Compound & Symmetry & System & Theory & Remark & Computed band gap [eV] & expt. \\
\hline
BaNb2O6Sr & P4/mmm & - & DFT-PBEsol & - & 0.00 & - \\
CdO2Sn & I4mm & same cell size and shape as MgSnO2 & LDA+U & - & 0.71 & - \\
HfZrTaSe6 & - & sheet, +0.75% biaxial strain in its plane & DFT-PBEsol & - & 0.00 & - \\
BNbO4 & Cmmm & on the lattice of BVO4 & DFT-PBE & - & 0.00 & - \\
LiAg3H4F8 & R-3m & at 1.5 GPa & PBE0@PBE & - & 4.67 & - \\
Ga3InS2Se2 & P3m1 & +3% strain applied along the [1-100] axis & PBE+D3(BJ) & - & 0.69 & - \\
wurtzite HgS & - & under uniaxial strain of -3.6% in the [11-20] direction, other dimensions fixed & DFT (LDA) & - & 0.00 & unstrained HgS (trigonal): band gap 2.0 eV (approximate value) \\
PtSe2 & - & isolated sheet & DFT-PBEsol & - & 1.35 & - \\
HfO8SiSn2 & Cmm2 & under uniaxial strain of -2.25% in the [010] direction, other dimensions fixed & HSE06@PBE & - & 3.93 & - \\
Cl2CuFV & C2/m & 6 GPa & hybrid DFT (HSE06) & - & 3.08 & - \\
orthorhombic GeNi & - & -1.6% strain applied along the [100] axis & DFT-PBEsol & - & 0.00 & - \\
GeO3Ti & R-3 & - & r2SCAN+rVV10 & - & 1.26 & - \\
L12 Pt3Sn & Pm-3m & 2.5 GPa & DFT-PBE & - & 0.00 & - \\
BiGeInTe4 & I-4m2 & - & DFT (r2SCAN) & - & 0.00 & - \\
Ge2N4Sn & P2_1/m & - & DFT-PBEsol & - & 1.16 & - \\
wurtzite AlN & P63mc & - & GW (G0W0 from PBE) & - & 5.79 & band gap 6.2 eV (wurtzite, 298 K) \\
Zr2Nb2MoC5 & R-3m & -1.5% biaxial strain in the (11-20) plane & DFT-PBE & - & 0.00 & - \\
SnSi3 & R3m & +4.5% biaxial strain in the (0001) plane, other dimensions held & revTPSS & doubtful: so small a gap may close between the k-points & 0.09 & - \\
S4SeTeZn6 & P3m1 & - & HSEsol & - & 1.12 & - \\
theta-Al2O3 & C2/m & +2% (001) biaxial strain & HSE06@PBE & - & 6.02 & unstrained Al2O3 (θ, C2/m): band gap 7.4 eV \\
CdHg2S3 & Cm & ε_biax = -3% in the (100) plane, all other strains zero & DFT-PBEsol & - & 0.00 & - \\
Ba2O6TiZr & Pmm2 & - & hybrid DFT (HSE06) & - & 3.86 & Ba2O6TiZr (alloy, Pm-3m): band gap 3.3 eV (diffuse reflectance) \\
O3SrTi & P4mm & -0.8% (001) biaxial strain & GW (G0W0 from LDA) & - & 3.58 & unstrained O3SrTi (perovskite, Pm-3m): band gap 3.3 eV \\
BiGaGeTe4 & - & isolated sheet, same cell size and shape as GeBiSbTe4 & DFT-PBEsol & - & 0.00 & - \\